DFT results

In experiments on RhAl (Pm-3m), the formation enthalpy is -212.7 kJ/mol (powder, direct synthesis calorimetry). With DFT-PBEsol, we obtain for hexagonal RhAl (space group P-6m2) an enthalpy of formation of -0.78 eV per atom.

With MS2, we obtain for a sheet of CdPbO2 (+2% biaxial strain in its plane) an effective mass of electrons of 0.63 m0.

With MACE-MPA-0 (machine-learned potential), we obtain for Hf3TaC4 (space group Pm-3m) a frequency of the lowest Γ-point optical mode (negative values denote imaginary frequencies) of 130.3 cm^-1.

With PET-OMat-S (machine-learned potential), we obtain for trigonal Hg$_2$SSe (space group P3m1) (remark: without LO-TO splitting) a highest optical phonon frequency at Γ of 223 cm^-1.

Calculations on rhombohedral MgZnO$_2$ (space group R-3m) with DFT-PBEsol yield a frequency of the lowest Γ-point optical mode (negative values denote imaginary frequencies) of 165.1 cm^-1.

With DFT-PBE, we obtain for trigonal Fe$_3$Co$_4$Ni$_2$Si$_3$ (space group P-3m1) (under biaxial strain of -1% in the (0001) plane) an a-axis length of 3.933 Å, a unit cell dimension c of 9.883 Å, a D$_{calc}$ of 7.586 g/cm³, an average nearest-neighbour interatomic distance of 2.397 Å, a minimum first-shell coordination distance d$_{min}$ of Si of 2.384 Å and a longest center-to-vertex distance in the Si coordination polyhedron of 2.827 Å.

Calculations on a 2D form of SnSeTe (at the lattice parameters of MoSeTe) with DFT-PBE (remark: doubtful) yield an electronic density of states near the Fermi level (within about 0.2 eV) of 0.503 states/eV per atom.

Calculations on a 2D form of WMoTe$_4$ with DFT-PBEsol yield a VBM depth below vacuum of 4.85 eV.

Calculations on trigonal Mg$_6$SeTe$_5$ (space group P3m1) with MACE-MPA-0 (machine-learned potential) yield an enthalpy of formation of -0.95 eV per atom.

In experiments on LaTe (NaCl type, Fm-3m), the band gap is 0 eV (a metal, no gap). With DFT-PBEsol, we obtain for LaTe (space group Pm-3m) a calculated energy gap of 0.00 eV.

Calculations on rhombohedral PbSn (space group R-3m) (under biaxial strain of +3% in the (10-10) plane) with MACE-MPA-0 (machine-learned potential) (remark: without LO-TO splitting) yield a highest optical phonon frequency at Γ of 65 cm^-1.

With DFT (LDA), we obtain for hexagonal Ag$_3$Sn (space group P-6m2) (remark: doubtful) an electronic density of states near the Fermi level (within about 0.2 eV) of 0.301 states/eV per atom and an average v$_F$ of 11.01 10⁵ m/s.